Computed values

Task: estimate the HISS result for SrTe3 (space group P-421m).
Answer: computed band gap 1.3 eV

Q: What does HSE give for the monoclinic GeSi$_2$(010) surface (space group #11) (H-passivated thin film, t = 7.8 Å)?
A: The computed band gap is 1.8 eV.

Task: estimate the r²SCAN result for a thin (110)-oriented layer of IrCo$_2$Al (~7 Å thick) (remark: doubtful: the cell isn't fully relaxed).
Answer: computed band gap 0.0 eV

Q: What does BEEF-vdW give for the tetragonal MnCu$_4$S$_5$(100) surface (space group #82) (d$_{slab}$ = 12.1 Å)?
A: The computed band gap is 0.0 eV.

Q: What does r²SCAN give for Ag3Te2 (space group P-421m)?
A: The computed band gap is 0.0 eV.

Q: What does HSE give for the tetragonal Mg$_2$AuSn(110) surface (space group #123) (d$_{slab}$ = 9.2 Å)?
A: The computed band gap is 0.0 eV.

Task: estimate the HSE result for the (010) surface of HfZr2Rh2NiAl3 (space group Amm2) (12.1 Å film).
Answer: computed band gap 0.0 eV

As measured, bulk UAsS (P4/nmm) has a band gap of 0 eV (a metal, no gap).
Task: estimate the GGA-PBEsol result for the tetragonal UAsS(100) surface (space group #129) (d$_{slab}$ = 7.6 Å).
Answer: computed band gap 0.0 eV

Experiment gives bulk CuBiS2 (Pnma) a band gap of 1.65 eV.
Task: estimate the HSEsol result for the (11-20) surface of CuBiS2 (space group R-3m) (10.4 Å film).
Answer: computed band gap 1.3 eV

Experiment gives bulk GaAs (zincblende, F-43m) a band gap of 1.42 eV (297 K, earlier measurement quoted from literature).
Q: What does r²SCAN+D3(BJ) give for the tetragonal gallium(III) arsenide(100) surface (space group #136) (d$_{slab}$ = 13.8 Å)?
A: The computed band gap is 1.3 eV.

Experiment gives CuInS2 (I-42d) a band gap of 1.5 eV (optical absorption and thermoreflectance).
Task: estimate the HSE result for CuAu-type copper indium sulfide.
Answer: computed band gap 1.2 eV

Task: estimate the DFT-LDA result for orthorhombic SnSi$_5$C$_2$ (space group #25).
Answer: computed band gap 0.0 eV